InAlPAs in R3m, (11-20)-oriented surface, 6.2 Å film
functional: HSE06@PBE
CBM depth below vacuum: 4.53 eV

AlTaO₄ in I-4m2, (100)-oriented surface, 5.7 Å film
functional: DFT (LDA)
CBM depth below vacuum: 4.55 eV

Al₂PAs in R3m, (11-20)-oriented surface, 9.9 Å film
functional: DFT-HSE06
CBM depth below vacuum: 4.47 eV

Al₂S₃ in R-3c, (0001)-oriented surface, 8.2 Å film
functional: DFT-r2SCAN
CBM depth below vacuum: 4.49 eV

Cd₂SbPO₆, atomically thin sheet
functional: DFT-r2SCAN
remark: doubtful
CBM depth below vacuum: 5.75 eV

ZnSiN₂ in P3m1, (11-20)-oriented surface, 9.2 Å film
functional: DFT-PBE
CBM depth below vacuum: 4.12 eV

GeSi₄C in P3m1, (11-20)-oriented surface, 3.6 Å film
functional: DFT-PBEsol
CBM depth below vacuum: 4.46 eV

CdI2O6 in P212121, sheet, 2 layers
functional: PBE+D3(BJ)
CBM depth below vacuum: 2.99 eV

wurtzite GaN in P63mc, (10-10) surface, 5.5 Å film
functional: HSE06@PBE
CBM depth below vacuum: 3.48 eV
experiment: electron affinity = 4.06 eV ((10-10) face, scanning tunnelling spectroscopy in vacuum)

ScAlSe3 in P3m1, sheet, 1 layer
functional: rev-vdW-DF2
remark: doubtful
CBM depth below vacuum: 3.56 eV

alpha-Ga₂O₃ in R-3c, (0001)-oriented surface, 6.7 Å film
functional: HSE06@PBE
CBM depth below vacuum: 3.66 eV
experiment: Ga2O3 (C2/m): electron affinity = 4 eV (approximate)

vacancy-ordered double perovskite Cs₂TeCl₆, (111)-oriented surface, 18.1 Å film
functional: DFT-r2SCAN
CBM depth below vacuum: 3.28 eV